With r²SCAN, we obtain for ZrCe2Li3Se6 [C2/m] a volume of 24 A^3/atom. Experiment gives C4H4O4 (P21/c) a volume of 9.78 Å³/atom (180 K, diffraction). Calculations on C4H4O4 [P2_1/c] with r²SCAN+rVV10 yield a volume of 9 A^3/atom. Calculations on Rh2VMg [Fm-3m] with r²SCAN yield a volume of 14 A^3/atom. With r²SCAN, we obtain for Rh5Mg2B2As [P4/mbm] a volume of 13 A^3/atom.